Q: What does SevenNet-0 (machine-learned potential) give for RuLaKO<sub>4</sub> in I4mm (remark: without LO-TO splitting)?
A: The highest zone-center phonon is 505 cm⁻¹.

Q: What does PET-OMat-S (machine-learned potential) give for a two-dimensional crystal of GeBiScTe<sub>4</sub> (remark: without LO-TO splitting)?
A: The highest zone-center phonon is 224 cm⁻¹.

Q: What does DFT (PBEsol) give for wurtzite InAs (remark: without LO-TO splitting)?
A: The highest zone-center phonon is 210 cm⁻¹.
When InAs (P63mc) is measured, the highest zone-centre phonon is 217.2 cm⁻¹ (nanostructure, 78 K, Raman scattering).

Task: estimate the DFT (PBEsol) result for TaKO<sub>3</sub> in R-3 (remark: without LO-TO splitting).
Answer: highest zone-center phonon 775 cm⁻¹
In the lab, TaKO3 (phase not stated) shows a highest zone-centre phonon of 829 cm⁻¹ (2 K, LO4 mode, normalized to zero stress, stress-induced Raman).